Calculated properties

## InGaPAs (space group R3m, No. 160), biaxial ε∥ = -1%, (0001) plane
PBEsol results
remark: without LO-TO splitting
highest Γ-point phonon frequency: 318 cm^-1

## W₂MoSi₆ (space group C222, No. 21), biaxial ε∥ = +0.75%, (001) plane
MACE-MPA-0 (machine-learned potential) results
remark: without LO-TO splitting
highest Γ-point phonon frequency: 431 cm^-1

## ordered K₀.₄Na₀.₆Br (space group I4/mmm, No. 139), at the lattice parameters of K₂Na₃Cl₅
r2SCAN results
remark: without LO-TO splitting
highest Γ-point phonon frequency: 242 cm^-1

## CdZnIn₄O₈ (space group F-43m, No. 216)
SevenNet-l3i5 (machine-learned potential) results
remark: without LO-TO splitting
highest Γ-point phonon frequency: 591 cm^-1

## ordered In₀.₅Ga₀.₅As (space group P3m1, No. 156)
PBEsol results
remark: without LO-TO splitting
highest Γ-point phonon frequency: 248 cm^-1

## Sc₂SeTe₂ (space group R-3m, No. 166)
LDA results
remark: without LO-TO splitting
highest Γ-point phonon frequency: 250 cm^-1

## PdSnSb₂ (space group R3m, No. 160)
PBEsol results
remark: without LO-TO splitting
highest Γ-point phonon frequency: 208 cm^-1

## L10 TiGa, [001] axis strained uniaxially by +2.4%
MACE-MPA-0 (machine-learned potential) results
remark: without LO-TO splitting
highest Γ-point phonon frequency: 231 cm^-1

## zinc blende MgS
LDA results
remark: without LO-TO splitting
highest Γ-point phonon frequency: 349 cm^-1
observed: MgS (Fm-3m): highest zone-centre phonon = 240 cm⁻¹ (infrared spectroscopy)

## TiGe (space group F-43m, No. 216)
PBE results
remark: without LO-TO splitting
highest Γ-point phonon frequency: 243 cm^-1

## chalcopyrite AgAlSe₂, biaxial ε∥ = -1.5%, (110) plane
PBE results
remark: without LO-TO splitting
highest Γ-point phonon frequency: 351 cm^-1

## Al₂GaAs₃ (space group I-4m2, No. 119), biaxial ε∥ = +2%, (110) plane
LDA results
remark: without LO-TO splitting
highest Γ-point phonon frequency: 384 cm^-1